Mg7Li2 (space group Immm, No. 71), no spin | r²SCAN+rVV10 | volumetric mass density 1.56 g cm⁻³ | cohesive energy (E_coh) 1.78 eV atom⁻¹ | electronic density of states at the Fermi level N(EF) 0.381 per eV per atom
MgF2 (space group Pbcn), interstitial Cu | r²SCAN, against HSE06's band edges | donor transition level below the conduction band minimum 1.62 eV | deepest defect level measured from the nearest band edge 4.03 eV | defect acceptor level above the valence band edge 8.04 eV
CsLi2PSe4 (space group I-42m) | DD-r²SCANH with spin-orbit coupling | calculated band-gap energy 3.24 eV
Pd2CaAsP (space group I4/mmm, No. 139) | r2SCAN meta-GGA | average volume per atom 18.0 Å^3/atom
In2CuLiTe4 (space group I-4, No. 82) | r2SCAN meta-GGA | ΔHf -0.57 eV atom⁻¹
ScCoNiSn (space group F-43m), (221) surface | r2SCAN meta-GGA | surface energy per unit area 1.79 J m-2
In2La4O (space group I4/mmm, No. 139) | r²SCAN+rVV10 | G 26 GPa | elastic modulus 67 GPa
AuSrBaN (space group Cmcm, No. 63) | r2SCAN meta-GGA | formation energy E_f of the most favorable swap defect between two different elements 0.40 eV
W4Gd2O15 (space group P2_1/c, No. 14), interstitial Sc | r2SCAN meta-GGA (remark: with the framework broken) | single-atom scandium binding energy in the host 1.68 eV
TlBa8Ag7Te8F8 (space group I-4m2), (101) surface | r²SCAN+rVV10 | surface energy per unit area 0.51 J m-2
NdBrF2 (space group R-3m, No. 166) | r²SCAN+rVV10 | ΔHf -3.76 eV atom⁻¹
NbCo3Li2O8 (space group R-3m, No. 166) | r²SCAN+rVV10 | G 71 GPa | elastic modulus 184 GPa
MgIn2Te4 (space group I-4) | HSE06 hybrid DFT | calculated direct band gap 2.01 eV | calculated band gap including spin-orbit coupling 1.71 eV
ZrNCl (space group R-3m, No. 166) | an optimally tuned hybrid with spin-orbit coupling | calculated band-gap energy 2.91 eV; vs experimental value: band gap 3.0 eV
Hf3TiO8 (space group I-42m), Sb on Ti's site | the study of a defect (r²SCAN, along one configuration coordinate) | full width at half height of the defect luminescence band at room temperature 0.68 eV | defect electron-phonon coupling strength (Huang-Rhys S) 18.0
CdPd5Mg2 (space group Pbam, No. 55) | r2SCAN meta-GGA | bulk modulus 129 GPa